Simulation summary

compound & symmetry & system & method & remark & result & observed \\
\hline
ZrIrSi & Pnma & on the lattice of TaIrSi & DFT (PBEsol) & - & ⟨d_NN⟩ 2.482 angstrom; ⟨d_NN⟩ (Zr site, 15-fold coordination) 2.945 angstrom & - \\
tetragonal ordered Hf0.5Zr0.5O2 & No. 88 & +1.6% uniaxial strain along [001], other dimensions held & optB88-vdW & doubtful & directional harmonic mean hole mass ⟨1/m_h*⟩⁻¹ 1.308 m₀ & - \\
monoclinic Mn1 Ni3 Tb3 & No. 11 & - & DFT (PBE) & - & E_f -0.33 eV per atom & - \\
tetragonal As1 Bi1 Ga2 & No. 115 & -2.25% biaxial strain in the (110) plane & r2SCAN meta-GGA & - & volume 26.5 Å³/atom & - \\
orthorhombic Ge2 Ni1 Pt1 & No. 26 & -1% uniaxial strain along [100] & DFT (PBE) & - & electronic DOS in a window of about ±0.2 eV centered on the Fermi energy 0.286 states/eV per atom; E_strain 0.706 meV atom⁻¹; uniaxial tensile stress (negative in compression) -1.247 GPa & - \\
tetragonal F4 K1 Na1 Ni1 & No. 107 & - & DFT (PBEsol) & - & volume 13.8 Å³/atom & - \\
PdPt3Te4 & Cm & - & r2SCAN meta-GGA & doubtful: it includes the strain energy of another functional's geometry & E_f -0.35 eV per atom & - \\
orthorhombic barium titanate (BaTiO3) & No. 38 & -0.75% uniaxial strain along [001] & DFT (PBEsol) & without LO-TO splitting & maximum zone-center phonon frequency (no LO-TO splitting) 512 cm⁻¹ & unstrained BaTiO3 (Amm2): highest zone-centre phonon 532 cm⁻¹ (Raman scattering) \\